Computed values

Q: What does r2SCAN give for MgAlGeN3 in #4?
A: The calculated direct band gap is 3.73 eV.

Task: estimate the HSE06 result for AgNOF4 in #14.
Answer: calculated direct band gap 4.01 eV, crystal density 3.34 g/cm^3 and signed distance to the hull of all other phases (positive above) -28 meV atom⁻¹

Q: What does HSE06 give for LiAgAl2Te4 in I-4?
A: The calculated direct band gap is 2.78 eV.

Q: What does HSE06 give for MgBO2F in #29?
A: The calculated direct band gap is 7.87 eV.

Q: What does HSE06 give for quartz (silicon(IV) oxide) in #152?
A: The calculated direct band gap is 8.08 eV.
In the lab, SiO2 (P42/mnm) shows an optical gap of 8.75 eV (single crystal, 290 K, optical absorption threshold).

Q: What does HSE06 give for V2MoO8 in #59?
A: The calculated direct band gap is 2.61 eV.

Q: What does r2SCAN+rVV10 give for silicon(IV) sulfide in #227?
A: The calculated direct band gap is 1.46 eV.

Task: estimate the HSE06 result for NaRu3O8 in #164.
Answer: calculated direct band gap 0.91 eV

Q: What does HSE06 give for Mg2Si2As3P in #5?
A: The calculated direct band gap is 1.83 eV.

Q: What does r2SCAN give for Tl2MoO6 in #88?
A: The calculated direct band gap is 1.27 eV.

Task: estimate the r2SCAN result for GeSi2N4 in Fd-3m.
Answer: calculated direct band gap 3.83 eV

Q: What does HSE06 give for ZnFe2S4 in #40?
A: The calculated direct band gap is 1.62 eV.

Q: What does HSE06 give for CuNb2Br2F12 in #2?
A: The calculated direct band gap is 0.85 eV.

Q: What does HSEsol give for ThCuAsSe in #14?
A: The calculated direct band gap is 0.86 eV, the calculated band gap in the presence of spin-orbit coupling is 0.76 eV, the crystal density is 8.84 g/cm^3 and the signed distance to the hull of all other phases (positive above) is 29 meV atom⁻¹.

Task: estimate the HSE06 result for CsAu in P213.
Answer: calculated direct band gap 2.62 eV and calculated band gap in the presence of spin-orbit coupling 2.51 eV
In experiments on CsAu (CsCl type, Pm-3m), the optical gap is 2.6 eV (298 K).

Task: estimate the HSE06 result for germanium in #4.
Answer: calculated direct band gap 0.64 eV

Q: What does HSE06 give for CsRb2TlAt4 in #166?
A: The calculated direct band gap is 3.74 eV.

Q: What does HSE06 give for magnesium metaniobate in #143?
A: The calculated direct band gap is 4.65 eV and the calculated band gap in the presence of spin-orbit coupling is 4.55 eV.
Measurements on MgNb2O6 (Pbcn) find an optical gap of 4.2 eV (single crystal, 15 K, optical absorption edge).

Q: What does HSE06+D3 give for RuPoBr6 in P-1?
A: The calculated direct band gap is 0.88 eV and the crystal density is 5.72 g/cm^3.

Q: What does r2SCAN+rVV10 give for ZrNbMoS5 in P1?
A: The calculated direct band gap is 0.64 eV.

Task: estimate the HSE06 result for Cu2InGaS4 in I-4.
Answer: calculated direct band gap 1.67 eV

Task: estimate the HSE06 result for Sr3AsN in #62.
Answer: calculated direct band gap 1.56 eV

Task: estimate the HSE06 result for Li2Mg(CO3)2 in #148.
Answer: calculated direct band gap 7.34 eV

Task: estimate the HSE06 result for Na2Ba5Sr10Si32 in #1.
Answer: calculated direct band gap 1.30 eV and calculated band gap in the presence of spin-orbit coupling 1.19 eV

Q: What does r2SCANh give for low-temperature Na2Ti3Cl8 (no spin)?
A: The calculated direct band gap is 1.41 eV and the crystal density is 2.82 g/cm^3.

Q: What does r2SCAN+rVV10 give for Al2TiS4 in #91?
A: The calculated direct band gap is 0.29 eV.

Q: What does r2SCAN+rVV10 give for Be2CON2 in #26?
A: The calculated direct band gap is 2.40 eV.

Q: What does HSE06 give for NaFeO3 in R-3?
A: The calculated direct band gap is 2.82 eV.

Q: What does HSE06 give for MgB2C2 in #60?
A: The calculated direct band gap is 1.80 eV.

Q: What does r2SCAN give for AlHf3N5 in #12?
A: The calculated direct band gap is 1.25 eV.

Q: What does r2SCAN+rVV10 give for Hf6O12(O2) in #2?
A: The calculated direct band gap is 1.80 eV.

Task: estimate the HSE06 result for Sr2MnN3 in #63.
Answer: calculated direct band gap 0.85 eV